Calculated properties

Q: What does PBE give for Ge3Si [Cm] (+6.75% shear strain between [001] and [010])?
A: The mean nearest-neighbour (NN) spacing is 2.419 angstrom, the shortest Si–neighbor distance in the first coordination shell is 2.369 angstrom and the longest Si bond length in the first coordination shell is 2.479 angstrom.

Q: What does RPBE give for BaSrHf2O6 [Pmm2]?
A: The volume is 14.8 Å3/atom.

Task: estimate the PBE result for cubic ZrPbO₃ (pressurized to 8 GPa).
Answer: a 4.123 angstrom, density 8.206 g/cm³, mean nearest-neighbour (NN) spacing 2.232 angstrom, shortest Pb–neighbor distance in the first coordination shell 2.916 angstrom, longest Pb bond length in the first coordination shell 2.916 angstrom and dilatation ΔV/V -4.522 %
As measured, ZrPbO3 (cubic perovskite, Pm-3m) at ambient pressure has a density of 7.9826 g/cm³ (520 K, X-ray density from lattice constant). As measured, ZrPbO3 (cubic perovskite, paraelectric, Pm-3m) at ambient pressure has a = 4.16 Å (523 K).

Q: What does r²SCAN+rVV10 give for Nb?
A: The mean density of states in a window of roughly ±0.2 eV centred on E_F is 1.457 states/eV per atom and the mean Fermi speed is 5.809 10⁵ m/s.

Task: estimate the PET-OMAD-S (machine-learned potential) result for SiGe [Pmma] (biaxially strained by -1% in the (100) plane).
Answer: volume 20.9 Å3/atom

Task: estimate the PBE result for Al₂CuRuNi₂ [P4̄m2] (pressurized to 20 GPa).
Answer: volume 13.6 Å3/atom

Q: What does PBE+D3(BJ) give for MgSnO₂ [P4mm]?
A: The conduction-band effective mass is 0.50 m₀.

Task: estimate the PBEsol result for Sb₂WO₆ [Aea2] ((010) in-plane biaxial strain of +4.5%, no out-of-plane cell relaxation).
Answer: calculated band gap 1.89 eV
Experiment gives Sb2WO6 (P-1) a band gap of 2.38 eV (nanostructure, UV-vis absorption edge of a suspension).

Task: estimate the SevenNet-l3i5 (machine-learned potential) result for Al3Mo2 [Fmmm] (remark: without LO-TO splitting).
Answer: highest Γ-point phonon frequency 357 1/cm

Task: estimate the PET-OMAD-S (machine-learned potential) result for Ta₂NS [Amm2] (uniaxial strain ∥ [010]: +1.2%).
Answer: energy relative to the unstrained structure 1.214 meV per atom and uniaxial stress (tension positive) 2.463 GPa

Task: estimate the PBE result for V₂S₅ [Cmmm] (optimized from a Cmmm geometry).
Answer: net magnetization 0.12 μB per atom

Task: estimate the PET-MAD-S 1.6 (machine-learned potential) result for t-ZrO₂ (uniaxial strain ∥ [001]: -0.5%).
Answer: energy relative to the unstrained structure 0.256 meV per atom and uniaxial stress (tension positive) -1.442 GPa